Simulation summary

Bi1 P1 S4 Te2 (P1, #1) | r²SCAN | CBM effective mass 1.15 m0
Pt3Si (C2/m), -1.5% biaxial strain in the (001) plane | HSE | computed VBM–CBM gap 0.0 eV
Al1 Ga1 S1 Se2 (Cm, #8), Cm order with 71% unlike pairs | HSE | E − E(Cc ordering) 0.179 meV atom⁻¹
N1 W1 (P63mc, #186) | LDA (VWN) | density of states N(E) averaged over approximately E_F ± 0.2 eV 0.701 states/eV per atom | Fermi-surface average of v_F 3.924 10⁵ m/s
In3Ga2As2Sb3 (C2) | PET-MAD-S 1.6 (machine-learned potential) | ΔH_f -0.3 eV per atom
In2 S2 Se1 (R-3m, #166) | r2SCAN+D3(BJ) | ΔH_f -0.7 eV per atom
Au1 Fe1 Y2 (P4/mmm, #123), +1.5% biaxial strain in the (001) plane | HSE | computed VBM–CBM gap 0.0 eV
Ag2 Ga1 Ge1 O6 Y1 (C2, #5) | HSE | length of lattice vector a 5.351 angstrom | length of lattice vector b 9.333 angstrom | lattice constant c 6.355 angstrom | mass density 5.771 g cm⁻³ | average nearest-neighbor distance 1.984 angstrom | conventional unit cell angle β 100.1 °
KMg4Bi3 (P4/mmm) | WC (remark: doubtful) | CBM effective mass 0.04 m0
B4 Mn1 (Pnnm, #58), +1.5% uniaxial strain along [001] | GGA-PBEsol | volume 7 Å^3/atom; vs lab value: unstrained B4 Mn1 (C2/m): volume 7.33 Å³/atom (diffraction)
Au3 Cu3 Pt2 (Pm, #6), Pm order with 33% unlike pairs | GGA-PBEsol (remark: doubtful: two programs disagree under PBEsol) | refractive index at a wavelength of 193 nm 1.381
Ga2 Ru1 Sc3 Zn3 (P-62m, #189) | PET-OMat-S (machine-learned potential) | C44 51.22 GPa | polycrystalline Poisson's ratio ν (Hill average) 0.322 | v_L (polycrystal) 4.777 km s⁻¹ | polycrystalline shear wave velocity 2.450 km s⁻¹ | Debye temperature (elastic) 313.7 K